1. LaInTe2 [R3m]: SCAN0 calculated band gap 1.74 eV
2. LiGaTe2 [I4/mcm, tetragonal]: DFT (PBEsol) calculated band gap 0.00 eV [observed: LiGaTe2 (chalcopyrite, I-42d): band gap 2.31 eV]
3. half-Heusler ZrIrSb: HSE12 calculated band gap 2.36 eV [observed: optical gap 1.9 eV (diffuse reflectance)]
4. SrZn2O3 [Immm, orthorhombic], -3% isotropic strain within the (001) plane: r2SCAN meta-GGA calculated band gap 1.73 eV
5. ScHgZnAl [F-43m, cubic], lattice parameters set to ScAgZnAl values: TM calculated band gap 0.00 eV
6. Ni2Ge [P63/mmc, hexagonal], +2% isotropic strain within the (0001) plane: HSE06 hybrid DFT calculated band gap 0.00 eV
7. WAg2Cu [I4/mmm, tetragonal], lattice parameters set to WRh2Cu values: HSE06 hybrid DFT calculated band gap 0.00 eV
8. MgB2C2 [Pnnm], at 20 GPa: HSE06 hybrid DFT calculated band gap 1.58 eV